DFT results

Rb2RuO2Cl4 [I4/mmm], on the lattice of Cs2RuO2Cl4 by evGW@r²SCAN -> calculated E_g 5.41 eV
magnesium zinc oxide (MgZnO₂) [P4/mmm], at p = 10 GPa by TPSS -> calculated E_g 2.16 eV [expt.: MgZnO2 (alloy, P63mc): band gap = 4.5 eV (film)]
SiSn [P-6m2], +2% biaxial strain in the (0001) plane, other dimensions held by M06-SX -> calculated E_g 0.40 eV
Al₄P₃Sb [R3m], uniaxially strained by +1.2% along [0001] by r²SCAN -> calculated E_g 0.27 eV
Mo2TaNbC4 [Pmmm] by HSE -> calculated E_g 0.00 eV
Sc₄AsS₄ [I4/m] by LDA -> calculated E_g 0.00 eV
Be₄SiGe [R-3m] by HSE -> calculated E_g 0.00 eV
GaBN2 [P-4m2] by BEEF-vdW -> calculated E_g 3.37 eV